Formula	Symmetry	Case	expt.	Theory	Remark	Result
SrZnGa	P63/mmc	-	-	HSEsol	doubtful: it relaxed to a cell whose proportions differ from the given one's by over 8%	lowest optical phonon at the zone centre (negative if imaginary) 40.55 cm⁻¹
W2Si3C5	P3m1	-	-	DFT-r2SCAN	-	lowest optical phonon at the zone centre (negative if imaginary) 56.63 cm⁻¹
chalcopyrite ZnSnP2	I-42d	+3% uniaxial strain parallel to [110]	unstrained ZnSnP2 (I-42d): thermal conductivity = 4.2 W/(m K) (polycrystal, 300 K, flash thermal diffusivity)	DFT-r2SCAN	-	lowest optical phonon at the zone centre (negative if imaginary) 86.61 cm⁻¹; mean lattice thermal conductivity at 300 K 31.86 W/(m K); lattice thermal conductivity across the c axis at 300 K 31.43 W/(m K); lattice thermal conductivity along the c axis at 300 K 32.73 W/(m K); mean lattice thermal conductivity at 300 K with a single isotope of each element 35.90 W/(m K)
Rh4Ga3Ge	P4/mmm	-	-	DFT-r2SCAN	-	lowest optical phonon at the zone centre (negative if imaginary) 55.47 cm⁻¹
InAl4P4As	R3m	-	-	DFT-r2SCAN	-	lowest optical phonon at the zone centre (negative if imaginary) 51.84 cm⁻¹; mean electronic relative permittivity 7.869; long-wavelength refractive index (mean over directions) 2.805; birefringence (extraordinary less ordinary index) 0.018
BaCaMgAu2	I-4m2	-	-	DFT-PBEsol	-	lowest optical phonon at the zone centre (negative if imaginary) 49.66 cm⁻¹; resistivity from phonons at 300 K (in the basal plane) 32.05 μΩ cm; resistivity from phonons at 300 K (along c) 32.59 μΩ cm; electron-phonon coupling constant λ 0.423; electrons' mean free path at 300 K 5.902 nm
LaYTa2O8	P2	(001) in-plane biaxial strain of -2.4%	-	DFT-PBEsol	-	lowest optical phonon at the zone centre (negative if imaginary) 110.7 cm⁻¹; mean electronic relative permittivity 4.781; long-wavelength refractive index (mean over directions) 2.187
LiZrPdIn	F-43m	-	-	DFT-PBEsol	-	lowest optical phonon at the zone centre (negative if imaginary) 159.1 cm⁻¹; birefringence (extraordinary less ordinary index) 0.000